* orthorhombic ZrAs2 (zirconium diarsenide) (space group Pnma), (0 1 0)-oriented surface, 3.6 Å thick: DFT (PBEsol) work function 4.31 eV
* tetragonal ZrMoTe8 (space group P422), (1 0 0)-oriented surface, 12.9 Å thick: vdW-DF-C09 work function 4.89 eV
* orthorhombic WPt (space group Pmma), (0 0 1)-oriented surface, 5.0 Å thick: DFT (PBE) work function 5.07 eV
* L12 MnPt3, (1 1 1)-oriented surface, 9.1 Å thick: DFT (PBE) work function 5.18 eV
* ZrN (space group P63/mmc), (10-10) surface, 5.5 Å film: rev-vdW-DF2 work function 3.59 eV [expt.: ZrN (Fm-3m): work function = 3.9 eV]
* Ga (space group Cmce), (100) surface, 4.5 Å film: BLYP work function 3.79 eV [expt.: Ga (Cmce): work function = 4.25 eV]
* cubic LiRuGa2 (space group Fm-3m), (1 1 0)-oriented surface, 4.3 Å thick: DFT (r2SCAN) work function 3.88 eV
* hcp Ni (space group P63/mmc), (11-20) surface, 3.7 Å film: DFT (PBE) work function 4.44 eV [expt.: Ni (Fm-3m): work function = 5 eV (approximate, surface before oxidation)]
* cubic Li2AgAl (space group F-43m), (1 1 0)-oriented surface, 8.8 Å thick: DFT (PBEsol) work function 3.96 eV
* eta-AuSn4 (space group Ccce), (0 0 1)-oriented surface, 13.0 Å thick: DFT (r2SCAN) work function 4.26 eV
* rhombohedral GeBiSbSe4 (space group R3m), atomically thin sheet, 2-layer: rev-vdW-DF2 (remark: doubtful) work function 4.60 eV
* rhombohedral K4ZnCSe (space group R3m), (11-20)-oriented surface, 11.1 Å thick: DFT (PBEsol) (remark: doubtful) work function 1.47 eV
* tetragonal KIn2Ga2 (space group I4/mmm), (1 0 0)-oriented surface, 6.9 Å thick: DFT (PBE) work function 3.54 eV
* awaruite (Ni3Fe), (1 1 1)-oriented surface, 6.0 Å thick: vdW-DF-C09 work function 5.08 eV
* hexagonal TaSe2 (tantalum diselenide) (space group P6_3/mmc), atomically thin sheet, 3-layer: optB88-vdW work function 5.61 eV [expt.: TaSe2 (P63/mmc): work function = 5.5 eV (film, 4 layers, in-situ ultraviolet photoemission)]
* CoAuSi2 (space group Pmc21), (110) surface, 9.0 Å film: DFT (PBE) work function 4.85 eV
* monoclinic CoNiGeSi (space group P2_1/m), (0 1 0)-oriented surface, 6.5 Å thick: DFT (PBEsol) work function 4.71 eV
* graphite (carbon) (space group P6_3/mmc), atomically thin sheet, 5-layer: hybrid DFT (HSE06) (remark: doubtful) work function 4.37 eV [expt.: C (graphene, P63/mmc): work function = 4.39 eV (monolayer, threshold X-PEEM)]
* orthorhombic PdNiSi2 (space group Pmc2_1), (0 1 0)-oriented surface, 17.8 Å thick: DFT (PBE) work function 4.29 eV
* rhombohedral TiCrC2 (space group R-3m), (11-20)-oriented surface, 7.3 Å thick: DFT (PBEsol) (remark: doubtful) work function 4.46 eV
* FeNiB2, (010) surface slab, ~9 Å thick, indexed on the ordered crystal's axes, outermost Fe replaced by Pd: DFT (PBEsol) work function 5.22 eV
* CoNiGeSi3, (11-20) film, about 8 Å thick, with Pt for the outermost Co: DFT (LDA) work function 4.85 eV
* RuAl (ruthenium aluminide), (110) surface slab, roughly 8 Å in thickness, outermost Al sites occupied by Ta: DFT (PBE) work function 4.94 eV
* Ti (titanium), (0001) surface slab, roughly 12 Å in thickness, outermost Ti sites occupied by Nb: DFT (PBE) work function 3.37 eV
* Cs2ZrPAs (space group Immm), (010) surface, 10.7 Å film: r2SCAN+SOC work function 2.81 eV
* O3-LiMoO2, (11-20)-oriented surface, 4.1 Å thick: DFT (PBEsol) work function 3.05 eV
* corundum-type titanium(III) oxide (space group R-3c), (0001)-oriented surface, 9.3 Å thick: DFT (r2SCAN) work function 3.41 eV [expt.: Ti2O3 (R-3c): work function = 3.9 eV (single crystal, (10-12) face, UHV cleaved)]
* 2H-lanthanum dibromide, atomically thin sheet, number of layers: 1: PBE+D3(BJ) work function 4.05 eV
* Fe2Co5, (100) film, about 8 Å thick ({310} on the underlying cubic axes): DFT (PBE) work function 4.28 eV
* ordered Hf0.5Zr0.5, (11-20) surface slab, around 8 Å in thickness: DFT (LDA) work function 3.39 eV
* orthorhombic ZrNiSi2 (space group Pmn2_1), (1 0 0)-oriented surface, 5.8 Å thick: optB86b-vdW work function 4.29 eV
* TiRe, (010) surface slab, ~9 Å slab cut parallel to the {110} planes of the cubic parent structure: DFT (LDA) work function 5.03 eV